Simulation summary

Compound & Symmetry & Case & observed & Functional & Calculated band gap Eg [eV] \\
\hline
C4H10N2S4 & P21/c, no. 14 & - & - & sX-LDA & 1.0 \\
MgGa & C2/m & - & - & HSE06 & 0.0 \\
PdZn & Pmmn, no. 59 & - & - & vdW-DF-cx & 0.0 \\
Pd3Ga & P63/mmc & on the lattice of Pd3Al & - & LDA & 0.0 \\
ZnSnSb2 & I-42d & +2.4% uniaxial strain along [110], other dimensions held & unstrained ZnSnSb2 (I-42d): band gap = 0.4 eV & HSE06 & 0.3 \\
Ni2SiGe & Fm-3m & at 12 GPa & - & rev-vdW-DF2 & 0.0 \\
Ti3ZrO8 & P-42m, no. 111 & - & - & evGW@r2SCAN & 4.8 \\
WS2 & - & two-dimensional (2D) nanosheet, -0.5% in-plane biaxial strain & - & HSE06 & 2.3 \\
Hf3Pd & Pm-3n, no. 223 & - & - & HSE03 & 0.0 \\
SnPSe & Pnna, no. 52 & (001) biaxial strain, ε = -2% & - & HSE06 & 2.1 \\
Ga2BiSb & Pmm2 & - & - & MS1 & 0.0 \\
LuNiIn2 & Cmcm & -1.2% biaxial strain in the (001) plane & - & PBEsol & 0.0 \\